Computed values

Within r2SCANh+SOC, Ba2LuBiO6 in Fm-3m is found to have an average volume per atom of 15.4 Å³/atom.
Within DFT (r2SCAN), tetragonal SrPdAuSi₂ in I4̄m2, #119 (uniaxially strained by -2.4% along [110]) is found to have an average volume per atom of 19.0 Å³/atom.
Within hybrid DFT (HSE06), Ag2ZnSnS4 in I-42m (+1.5% biaxial strain in the (001) plane) is found to have an average volume per atom of 23.5 Å³/atom.
Within PET-OMat-S (machine-learned potential), tetragonal TiNbCoAl₅ in P4/mmm, #123 is found to have an average volume per atom of 15.3 Å³/atom.
Within HSEsol+SOC, Sc6Sn2SiTe3 in C2/m is found to have an average volume per atom of 24.0 Å³/atom.
Within optB88-vdW, rhombohedral Lu₂ZrN₂ in R3̄m, #166 is found to have an average volume per atom of 15.8 Å³/atom.
rhombohedral selenium in R3̄, #148 (under 2 GPa) was studied in r2SCAN+D3(BJ), where its average volume per atom equals 24.7 Å³/atom. Experimentally, Se (R-3) at ambient pressure has a volume of 27.51 Å³/atom (diffraction).
Within PET-OMAD-S (machine-learned potential), trigonal Sn₅Si₂C in P3m1, #156 (under 2 GPa) is found to have an average volume per atom of 24.8 Å³/atom.
TiNb2Mo5 in I4/mmm was studied in DFT (r2SCAN), where its average volume per atom equals 16.1 Å³/atom.
Within hybrid DFT (HSE06), tetragonal BaNi₂P₂ in I4/mmm, #139 (biaxially strained by +1.2% in the (001) plane) is found to have an average volume per atom of 18.8 Å³/atom.
Within r2SCAN+SOC, orthorhombic Na₂PdClBr₃ in Amm2, #38 is found to have an average volume per atom of 27.1 Å³/atom.
monoclinic HfZrCo₂Cd in C2, #5 was studied in hybrid DFT (HSE06), where its average volume per atom equals 16.5 Å³/atom.
Within DFT (PBEsol), monoclinic CsPdBr₃ in C2/m, #12 is found to have an average volume per atom of 35.8 Å³/atom.
Within PET-OMat-S+D3(BJ) (machine-learned potential), monoclinic In₃AlP₃Bi in Cm, #8 is found to have an average volume per atom of 26.6 Å³/atom.
cubic rubidium hexafluorotantalate in Fm3̄m, #225 was studied in PBEsol+D3(BJ)-ATM, where its average volume per atom equals 25.4 Å³/atom.
Co2PbGe2 in P-3m1 was studied in DFT (r2SCAN), where its average volume per atom equals 16.1 Å³/atom.
Within DFT (PBEsol), calcium ferrite-type strontium indate (uniaxially strained by +1.2% along [001]) is found to have an average volume per atom of 13.3 Å³/atom. Experimentally, unstrained SrIn2O4 (Pnma) has a volume of 13.10 Å³/atom (diffraction).
Within mBEEF, Mg2La2Sb2N in I4/mmm is found to have an average volume per atom of 23.8 Å³/atom.
Within DFT (PBEsol), rhombohedral potassium niobate (uniaxially strained by +1% along [11̄00]) (remark: doubtful: the cells may differ in a second way, such as a distortion that only some of them made, so their differences needn't come from the stated change) is found to have an average volume per atom of 12.9 Å³/atom. Experiment gives unstrained KNbO3 (P4mm) a volume of 12.98 Å³/atom (diffraction).
Within DFT (LDA), tetragonal NbZrCu₂ in P4mm, #99 is found to have an average volume per atom of 15.3 Å³/atom.
orthorhombic SnCd₂ZnO₄ in Imma, #74 was studied in DFT (PBEsol), where its average volume per atom equals 13.2 Å³/atom.
cubic CuSnBi in F4̄3m, #216 was studied in PET-OMat-S (machine-learned potential), where its average volume per atom equals 25.1 Å³/atom.
rhombohedral LiPbNO in R3m, #160 was studied in SevenNet-l3i5 (machine-learned potential), where its average volume per atom equals 15.3 Å³/atom.
tetragonal LaScOTe₂ in P4/nmm, #129 was studied in DFT (PBEsol), where its average volume per atom equals 25.2 Å³/atom.
monoclinic Al₂InGa₂As₅ in Cm, #8 (biaxially strained by +2.4% in the (010) plane) was studied in DFT (PBEsol), where its average volume per atom equals 24.6 Å³/atom.
Within DFT (LDA), tetragonal CdSiN₂ in I4̄2d, #122 (biaxially strained by -2.4% in the (001) plane) is found to have an average volume per atom of 11.2 Å³/atom.
trigonal Ta₂TiSi₂C₅ in P3m1, #156 was studied in PET-MAD-S 1.6 (machine-learned potential), where its average volume per atom equals 12.3 Å³/atom.
Within SOGGA, orthorhombic ZrTi₂Ag₃Zn₃In₃ in Cmm2, #35 is found to have an average volume per atom of 17.2 Å³/atom.
SnSiGe2 in P3m1 was studied in DFT (r2SCAN), where its average volume per atom equals 24.9 Å³/atom.
Within SevenNet-l3i5 (machine-learned potential), tetragonal Al₄NAs₂Bi in I4̄, #82 is found to have an average volume per atom of 21.1 Å³/atom.
Within r2SCAN+D3(BJ), HgGaSeI in P3m1 is found to have an average volume per atom of 29.6 Å³/atom.
Within HSE12, rhombohedral cesium hexafluoroosmate(V) in R3̄m, #166 is found to have an average volume per atom of 19.7 Å³/atom.